At the DD-r2SCANH level, AlSnCsF6 (space group P1, #1) shows a theoretical band gap of 7.94 eV. Experimentally, Mg0.5Zn0.5O (alloy, P63mc) has a band gap of 4.5 eV (film). According to r2SCAN0, ordered Mg0.5Zn0.5O (space group Cmmm, #65) (+0.75% biaxial strain in the (001) plane) has a theoretical band gap of 4.80 eV. At the HISS level, Gd2MnCo2 (space group Immm) (remark: not the ground state; doubtful: it relaxed to a cell whose proportions differ from the given one's by over 8%) shows a theoretical band gap of 0.00 eV. According to TASK, ZnSiN2 (space group I-42d) has a theoretical band gap of 4.38 eV. At the HSE06 level, PbZnSSe (space group P-6m2, #187) shows a theoretical band gap of 0.59 eV. At the LDA (VWN) level, TlPS2Se2 (space group P1, #1) shows a theoretical band gap of 0.96 eV. At the r2SCAN level, CsAsO3 (space group Pmmn, #59) shows a theoretical band gap of 3.53 eV. At the r2SCAN level, YRuGa (space group P-62m) shows a theoretical band gap of 0.00 eV. At the HSE06 level, Rb4AgH5 (space group R-3m) (on the lattice of Rb4KH5) shows a theoretical band gap of 2.07 eV. At the r2SCAN level, RuBaAs (space group P4/nmm, #129) (+2% biaxial strain in the (001) plane, other dimensions held) shows a theoretical band gap of 0.00 eV. At the DD-RSH-CAM level, PtSr2Se (space group P4/mmm, #123) (on the lattice of Ba2PtSe) shows a theoretical band gap of 1.97 eV. According to HSEsol, WNb2Mo3 (space group Cmmm) has a theoretical band gap of 0.00 eV. According to N12-SX, V4Ba5O15 (space group P-3m1, #164) (on the lattice of Ba5Nb4O15) has a theoretical band gap of 2.60 eV. At the r2SCAN+SOC level, GaFe (space group Pm-3m, #221) shows a theoretical band gap of 0.00 eV. At the HISS level, Ca4Au4As3P (space group Fmm2) shows a theoretical band gap of 0.00 eV. According to GW (G0W0@HSE06), Sr5Se4Te (space group Immm) (on the lattice of Ba5Se4Te) has a theoretical band gap of 3.52 eV. According to vdW-DF-cx, ordered CsAuTe0.5Se2.5 (space group C2, #5) has a theoretical band gap of 1.07 eV. At the r2SCANh+SOC level, ordered Sr0.25Ca0.75Te0.5S0.5 (space group Cmmm, #65) (+1.5% biaxial strain in the (001) plane, other dimensions held) shows a theoretical band gap of 2.68 eV. According to r2SCAN, Cs3Ag2Cl2Br3 (space group I4/mmm) has a theoretical band gap of 2.71 eV. As measured, unstrained Al4C3 (R-3m) has a band gap of 3.0 eV (approximate value). According to LAK, rhombohedral tetraaluminium tricarbide (-1% biaxial strain in the (10-10) plane) has a theoretical band gap of 1.82 eV. According to HISS, Ca3SeC3 (space group Cmmm, #65) has a theoretical band gap of 1.19 eV. At the r2SCAN0 level, Sb2Se2Te (space group R3m, #160) (+0.5% uniaxial strain along [0001]) (remark: doubtful: the step to a band edge, which was taken from another method's bands, may not hold here) shows a theoretical band gap of 0.89 eV. According to r2SCAN+SOC, W5MoAl2 (space group P-4m2) has a theoretical band gap of 0.00 eV. According to DD-r2SCANH, ordered Cd0.25Zn0.75S0.75Te0.25 (space group P3m1, #156) (+0.75% uniaxial strain along [1-100]) has a theoretical band gap of 1.55 eV.